First-principles data

Formula & Space group & Theory & Result & measured \\
\hline
Pb2Mn2CrO9 & P-1 & r²SCAN+U & formation energy -1.7 eV per atom & - \\
NaYGe$_{2}$Br$_{8}$ & P$\bar{1}$, No. 2 & r²SCAN+rVV10 & formation energy -1.3 eV per atom & - \\
SrRuSn$_{2}$ & P2$_{1}$/m, No. 11 & r²SCAN & elastic constant (C46) 5.0 GPa & - \\
CuInSb$_{2}$S$_{5}$ & Cmc2$_{1}$, No. 36 & r²SCAN & mean Bader basin volume (Cu) 13.2 Å³; mean Bader basin volume (In) 16.4 Å³; mean Bader basin volume (Sb) 22.2 Å³; mean Bader basin volume (S) 25.3 Å³ & - \\
Ba$_{3}$Ca & Immm, No. 71 & r²SCAN & volume 60 Å³ per atom & - \\
CsMnS$_{3}$ & P$\bar{1}$, No. 2 & HSE & calculated gap of one spin 2.86 eV & - \\
TlBiSeS & R3m, No. 160 & r²SCAN+rVV10 shifted to the HSE06 gap & refractive index at 589 nm (across c) 4.84; refractive index at 589 nm (along c) 4.79 & - \\
CoP$_{2}$ & Pnnm, No. 58 & r²SCAN & interband ε2 (0.5 eV) 0.86; interband ε2 (0.75 eV) 0.27; interband ε2 (1 eV) 0.10; interband ε2 (1.25 eV) 0.84; interband ε2 (1.5 eV) 6.6; interband ε2 (2 eV) 9.9 & - \\
La$_{6}$CoRuIn$_{2}$ & Fm$\bar{3}$m, No. 225 & r²SCAN & interband ε2 (3 eV) 11; interband ε2 (5 eV) 7.5 & - \\
Ta$_{2}$NiRuSn$_{2}$ & I$\bar{4}$2d, No. 122 & r²SCAN & nearest neighbours (Ni–Sn) 2.59 Å; nearest neighbours (Ta–Ru) 2.62 Å & - \\
K3Hg2Cl2F5 & I4/mmm & r²SCAN & energy above hull 20 meV/atom; cohesive energy 2.95 eV/atom; density 4.53 g/cm³; formation energy with spin-orbit coupling -2.072 eV/atom & - \\
K$_{3}$AlP$_{2}$ & P$\bar{1}$, No. 2 & r²SCAN+rVV10 & volume 29 Å³ per atom & volume = 29.67 Å³/atom (diffraction) \\